Formula, Space group, System, Method, Result, measured
MgHCl, "P63/mmc, hexagonal", "(11-20) biaxial strain, ε = +2.25%", PET-OMat-S (machine-learned potential), volume 20.5 Å³/atom, -
BiSbSe3, "C2/m, monoclinic", -, GW (G0W0@HSE06), theoretical smallest direct gap 1.210 eV, -
Ca3ScNP2, Immm, -, MACE-MPA-0+D3(BJ) (machine-learned potential), bulk modulus 77 GPa, -
spinel ZnTi2O4, -, "+2% (111) biaxial strain, out-of-plane dimension fixed", GFN1-xTB (tight binding), "density of states within about 0.4 eV of the Fermi level 1.355 states/eV per atom; energy relative to the unstrained cell 5.107 meV/atom; mean in-plane stress, positive in tension 3.469 GPa", -
Ga6Se5S, "P3m1, trigonal", -, PET-OMAD-S+D3(BJ) (machine-learned potential), lowest optical phonon at the zone centre (negative if imaginary) 20.73 cm⁻¹, -
Mn8Co10NiPd, I4/mmm, -2.4% biaxial strain in the (001) plane, PBEsol, "density of states within about 0.4 eV of the Fermi level 1.153 states/eV per atom; spin polarisation near the Fermi level 26.19 %; largest spin moment on one atom 2.654 μB; energy relative to the unstrained cell 10.02 meV/atom; mean in-plane stress, positive in tension -5.855 GPa", -
CdAl2O4, P21/m, -, HSE06, density 5.353 g/cm³; mean distance to the nearest neighbour 1.941 Å; lattice constant a 5.558 Å; lattice constant b 3.723 Å; lattice constant c 7.047 Å; β of the conventional cell 101.4 °, -
RuOCl2, Immm, at 4 GPa, vdW-DF2, density of states within about 0.2 eV of the Fermi level 0.276 states/eV per atom; mean Fermi velocity 6.510 10⁵ m/s, -
Ni5Co2Sn, "I4/mmm, tetragonal", P = 5 GPa, r2SCAN, magnetic moment 0.75 μB/atom, -
Rh7Cd, "Fm-3m, cubic", -, HSE06, theoretical band gap 0.00 eV, -
VZnGa, "P63/mmc, hexagonal", P = 3 GPa, PBEsol, density of states within about 0.2 eV of the Fermi level 0.614 states/eV per atom; spin polarisation near the Fermi level 43.41 %; largest spin moment on one atom 0.920 μB; magnetocrystalline anisotropy (positive for an easy axis) -0.067 meV/atom; magnetocrystalline anisotropy per volume (positive for an easy axis) -0.789 MJ/m³; orbital moment of the most magnetic element -0.014 μB, -
La2PdP2, "P63/mmc, hexagonal", P = 1.5 GPa, r2SCAN, volume 23.4 Å³/atom, -
SrCa3Mg4, P4/mmm, -, PBEsol+SOC, density of states within about 0.2 eV of the Fermi level 0.882 states/eV per atom, -
BaMg6Cu2Au2, Amm2, on the lattice of BaMg6Ag2Au2, TM, density of states within about 0.4 eV of the Fermi level 0.544 states/eV per atom, -
C5H6IN3O2, "P212121, orthorhombic", P = 2 GPa, r²SCAN+D3(BJ), volume 10.8 Å³/atom, "C5H6IN3O2 (P212121) at ambient pressure: volume 12.28 Å³/atom (173 K, diffraction)"
Fe7Pt3PdNi3, "P4mm, tetragonal", -, PET-OMat-S (machine-learned potential), formation energy -0.11 eV/atom, -